Calculated properties

| formula | symmetry | system | method | remark | result | measured |
|---|---|---|---|---|---|---|
| face-centered cubic gold | - | - | r2SCAN+rVV10 | - | elastic constant C44 30.13 GPa; VRH Poisson's ratio 0.440; polycrystalline longitudinal elastic wave velocity vl 3.203 km s⁻¹; aggregate shear-wave velocity VS 1.048 km s⁻¹; θD from the mean sound velocity 137.1 K | C44 42 GPa (cubic, single crystal, 296.5 K), Poisson's ratio 0.44 (annealed), longitudinal speed of sound 3.24 km/s (approximate), transverse speed of sound 1200 m/s (293 K, hard drawn), Debye temperature 175 K (from electrical resistivity) |
| IrNi | P4/mmm | on the lattice of CoNi | r²SCAN | - | elastic constant C44 276.3 GPa; highest spin moment of any atom 0.000 μB; VRH Poisson's ratio 0.333; polycrystalline longitudinal elastic wave velocity vl 6.890 km s⁻¹; aggregate shear-wave velocity VS 3.448 km s⁻¹; θD from the mean sound velocity 523.8 K | - |
| PbGe7 | P3m1 | - | PET-OMAD-S (machine-learned potential) | - | elastic constant C44 23.61 GPa | - |
| CaVS3 | P4mm | - | SevenNet-0 (machine-learned potential) | doubtful: it relaxed to a cell whose proportions differ from the given one's by over 8% | elastic constant C44 10.70 GPa; VRH Poisson's ratio 0.372; polycrystalline longitudinal elastic wave velocity vl 4.553 km s⁻¹; aggregate shear-wave velocity VS 2.053 km s⁻¹; θD from the mean sound velocity 245.2 K | - |
| fluorite-type scandium dihydride | - | - | GGA-PBEsol | - | elastic constant C44 82.63 GPa; direction-averaged Drude plasma frequency 4.790 eV; direction-averaged resistivity scaling figure of merit (ρ0λ) 12.39 10⁻¹⁶ Ω m²; VRH Poisson's ratio 0.224; polycrystalline longitudinal elastic wave velocity vl 8.147 km s⁻¹; aggregate shear-wave velocity VS 4.859 km s⁻¹ | - |
| trigonal tellurium | - | - | GGA-PBEsol | - | elastic constant C44 45.78 GPa; VRH Poisson's ratio 0.235; polycrystalline longitudinal elastic wave velocity vl 3.206 km s⁻¹; aggregate shear-wave velocity VS 1.886 km s⁻¹; θD from the mean sound velocity 196.0 K | C44 31.8 GPa (single crystal), Poisson's ratio 0.33 (hexagonal), longitudinal speed of sound 2610 m/s (hexagonal, 293 K), transverse speed of sound 1.41 km/s (polycrystal, 98% dense, ultrasonic pulse-echo), Debye temperature 153 K (low temperature limit) |
| Fe6CoPt | P4/mmm | - | PET-OMat-S (machine-learned potential) | - | elastic constant C44 108.5 GPa | - |
| ordered Mg0.125Cd0.375Zn0.5O | P3m1 | - | MACE-MPA-0 (machine-learned potential) | - | elastic constant C44 24.52 GPa; VRH Poisson's ratio 0.373; polycrystalline longitudinal elastic wave velocity vl 5.106 km s⁻¹; aggregate shear-wave velocity VS 2.295 km s⁻¹; θD from the mean sound velocity 319.8 K | - |
| copper indium diselenide | P3m1 | - | GGA-PBE | doubtful | elastic constant C44 13.14 GPa; VRH Poisson's ratio 0.340; polycrystalline longitudinal elastic wave velocity vl 3.636 km s⁻¹; aggregate shear-wave velocity VS 1.792 km s⁻¹; θD from the mean sound velocity 203.6 K | CuInSe2 (I-42d): Poisson's ratio 0.35 (polycrystal, 295 K, from pulse-echo speeds of sound); CuInSe2 (chalcopyrite, I-42d): Debye temperature 218 K; CuInSe2 (diamond-like, I-42d): longitudinal speed of sound 3.77 km/s (literature experiment), transverse speed of sound 2.1 km/s (literature experiment) |
| Ag3Bi2PSe6 | P-3m1 | - | PET-MAD-S 1.6 (machine-learned potential) | - | elastic constant C44 20.52 GPa; VRH Poisson's ratio 0.342; polycrystalline longitudinal elastic wave velocity vl 3.487 km s⁻¹; aggregate shear-wave velocity VS 1.707 km s⁻¹; θD from the mean sound velocity 200.0 K | - |
| NiCoPd | I4mm | - | MACE-MPA-0 (machine-learned potential) | - | elastic constant C44 119.1 GPa; VRH Poisson's ratio 0.296; polycrystalline longitudinal elastic wave velocity vl 5.543 km s⁻¹; aggregate shear-wave velocity VS 2.983 km s⁻¹; θD from the mean sound velocity 426.3 K | - |
| HfZrTi2Mo8 | P3m1 | - | PET-OMat-S (machine-learned potential) | - | elastic constant C44 48.35 GPa | - |
| Al3PAs2 | I-4m2 | - | GFN1-xTB (tight binding) | - | elastic constant C44 41.26 GPa; VRH Poisson's ratio 0.300; hardness (Vickers, empirical estimate) 4.733 GPa; polycrystalline longitudinal elastic wave velocity vl 5.714 km s⁻¹; aggregate shear-wave velocity VS 3.052 km s⁻¹; θD from the mean sound velocity 364.9 K | - |
| NbSi3C2Ge2 | P3m1 | - | MACE-MPA-0 (machine-learned potential) | - | elastic constant C44 22.97 GPa | - |
| Li2VNbO6 | R-3 | - | SevenNet-0 (machine-learned potential) | - | elastic constant C44 77.29 GPa; VRH Poisson's ratio 0.260; polycrystalline longitudinal elastic wave velocity vl 7.357 km s⁻¹; aggregate shear-wave velocity VS 4.189 km s⁻¹; θD from the mean sound velocity 637.0 K | - |
| GaBP2 | R3m | - | SevenNet-0 (machine-learned potential) | - | elastic constant C44 34.09 GPa; VRH Poisson's ratio 0.332; hardness (Vickers, empirical estimate) 5.763 GPa; polycrystalline longitudinal elastic wave velocity vl 6.330 km s⁻¹; aggregate shear-wave velocity VS 3.176 km s⁻¹; θD from the mean sound velocity 424.1 K | - |
| Mg2TiHfO6 | R3 | - | SevenNet-l3i5+D3(BJ) (machine-learned potential) | - | elastic constant C44 72.38 GPa; VRH Poisson's ratio 0.289; polycrystalline longitudinal elastic wave velocity vl 6.768 km s⁻¹; aggregate shear-wave velocity VS 3.684 km s⁻¹; θD from the mean sound velocity 552.7 K | - |
| ordered PbZr0.5Ti0.5O3 | P4/mmm | - | SevenNet-0 (machine-learned potential) | - | elastic constant C44 65.61 GPa | - |
| ordered W0.5Mo0.5SSe | P-6m2 | - | PET-OMAD-S+D3(BJ) (machine-learned potential) | - | elastic constant C44 28.07 GPa | - |
| ordered Ta0.5Nb0.5N | P-6 | - | MACE-MPA-0 (machine-learned potential) | - | elastic constant C44 94.44 GPa; VRH Poisson's ratio 0.376; polycrystalline longitudinal elastic wave velocity vl 6.603 km s⁻¹; aggregate shear-wave velocity VS 2.942 km s⁻¹; θD from the mean sound velocity 439.7 K | - |
| CdZn5STe5 | P3m1 | - | PET-MAD-S 1.6 (machine-learned potential) | - | elastic constant C44 18.23 GPa; VRH Poisson's ratio 0.301; polycrystalline longitudinal elastic wave velocity vl 3.744 km s⁻¹; aggregate shear-wave velocity VS 1.996 km s⁻¹; θD from the mean sound velocity 218.6 K | - |
| Mo | Im-3m | - | r2SCAN+rVV10 | - | elastic constant C44 108.3 GPa; VRH Poisson's ratio 0.300; polycrystalline longitudinal elastic wave velocity vl 6.642 km s⁻¹; aggregate shear-wave velocity VS 3.548 km s⁻¹; θD from the mean sound velocity 472.1 K | C44 110 GPa (bcc, single crystal, 298 K), Poisson's ratio 0.293 (bcc), longitudinal speed of sound 6.25 km/s (bcc), transverse speed of sound 3.4 km/s (293 K), Debye temperature 450 K (bcc) |
| ordered Si2.5Ge0.5C2 | I-4 | - | PET-OMAD-S+D3(BJ) (machine-learned potential) | - | elastic constant C44 145.9 GPa; VRH Poisson's ratio 0.262; hardness (Vickers, empirical estimate) 15.52 GPa; polycrystalline longitudinal elastic wave velocity vl 9.296 km s⁻¹; aggregate shear-wave velocity VS 5.278 km s⁻¹; θD from the mean sound velocity 768.5 K | - |
| Sn2SSe | R-3m | on the lattice of Pb2SSe | GGA-PBE | - | elastic constant C44 31.71 GPa; VRH Poisson's ratio 0.214; polycrystalline longitudinal elastic wave velocity vl 3.720 km s⁻¹; aggregate shear-wave velocity VS 2.243 km s⁻¹; θD from the mean sound velocity 241.6 K | - |